Calculated properties

## Hf2PdH2 (I4/mmm), +1.5% biaxial strain in the (001) plane
SevenNet-l3i5 (machine-learned potential) results
strain energy: 1.149 meV atom⁻¹
average in-plane stress (σxx + σyy)/2 (tensile > 0): 0.948 GPa

## PtS (P42/mmc), -0.75% biaxial strain in the (001) plane
GGA-PBEsol results
volume: 18.2 Å³ per atom
measured: unstrained PtS (P42/mmc): volume 18.36 Å³/atom (diffraction)

## VSe2, atomically thin sheet
GGA-PBE results
valence band maximum below the vacuum level: 5.48 eV

## rhombohedral ScBiO3 (R3c, rhombohedral)
DFT-LDA results
theoretical energy band gap: 3.07 eV

## ZrBr2, atomically thin sheet
GLLB-SC results
remark: doubtful
CBM effective mass: 0.72 m_0

## trigonal Al2PAs (P3m1, trigonal), +3% uniaxial strain parallel to [0001]
RPBE results
volume: 23.0 Å³ per atom

## orthorhombic SrPbZr2O6 (Pmm2, orthorhombic), lattice fixed to that of CaPbZr2O6
HSE06@PBE results
theoretical minimum direct band gap: 4.990 eV

## tetragonal Sc2FeAlO6 (P4/mmm, tetragonal), at p = 12 GPa
RPBE results
average DOS within approximately ±0.2 eV of the Fermi level: 0.300 states/eV per atom
spin polarisation near the Fermi level: -55.13 %
highest spin moment of any atom: 1.429 Bohr magnetons

## CrFeBr6, atomically thin sheet
GGA-PBE results
electron affinity: 5.97 eV

## monoclinic TaNb2VO10 (Pm, monoclinic), -0.75% uniaxial strain parallel to [100]
r²SCAN+D3(BJ) results
strain energy: 0.357 meV atom⁻¹
stress along the uniaxial loading direction (positive for tension): -1.357 GPa

## FeNbO4 (F222)
HSE results
magnetization M: 0.00 μB per atom

## rhombohedral TiSiC2 (R3m, rhombohedral)
r²SCAN results
G_VRH: 77.24 GPa
E_Hill: 204.2 GPa
C11: 360.4 GPa
C12: 107.8 GPa
C13: 99.15 GPa

## rhombohedral Pb2Si3C3Sn2 (R3m, rhombohedral), lattice fixed to that of Ge2Si3C3Sn2
LAK results
average DOS within approximately ±0.2 eV of the Fermi level: 0.215 states/eV per atom

## antiperovskite La3InN (Pm-3m)
r²SCAN results
average DOS within approximately ±0.2 eV of the Fermi level: 0.439 states/eV per atom

## trigonal Pt2CuAl2 (P3m1, trigonal)
GGA-PBEsol results
density ρ: 10.87 g/cm³
nearest-neighbor distance averaged over all atoms: 2.482 Å
lattice parameter a: 4.164 Å
unit cell dimension c: 5.163 Å
mean distance between the platinum site and the 11 closest atoms: 2.668 Å

## orthorhombic LiNiVO4 (Cmcm, orthorhombic)
GGA-PBE results
magnetization M: 0.29 μB per atom

## AlGaMgS4, atomically thin sheet
r²SCAN results
remark: doubtful
vacuum work function: 7.59 eV

## monoclinic Y3Sc2Al3N8 (Cm, monoclinic)
DFT-LDA results
CBM effective mass: 0.67 m_0

## Bi3SbS3Te3, atomically thin sheet, isotropic in-plane strain of -2%
GGA-PBE results
nearest-neighbor distance averaged over all atoms: 2.904 Å
thickness excluding van der Waals radii: 7.359 Å
minimum first-shell coordination distance d_min of Te: 2.986 Å
longest Te–X distance (X = first-shell neighbor): 3.041 Å

## SnSb2O4 (R-3m)
PBE+D3(BJ) results
remark: without LO-TO splitting
maximum zone-center phonon frequency (no LO-TO splitting): 347 cm^-1

## tetragonal K3Co2Cl7 (I4/mmm, tetragonal)
PET-OMat-S (machine-learned potential) results
C44: 8.87 GPa
νH: 0.314
longitudinal wave speed cL in a polycrystal: 3.980 km/s
polycrystalline shear wave velocity: 2.074 km/s
Debye temperature from elastic constants: 234.6 K

## orthorhombic LaYHf2O7 (Imma, orthorhombic), (100) plane strained biaxially by +0.5%
PBE0@PBE results
theoretical minimum direct band gap: 6.226 eV

## tetragonal Co2NiCu (I4/mmm, tetragonal)
GGA-PBE results
remark: doubtful: it includes the strain energy of another functional's geometry
formation enthalpy: 0.13 eV/atom

## cubic WC
SevenNet-0 (machine-learned potential) results
volume: 10.6 Å³ per atom
measured: WC (P-6m2): volume 10.32 Å³/atom (diffraction)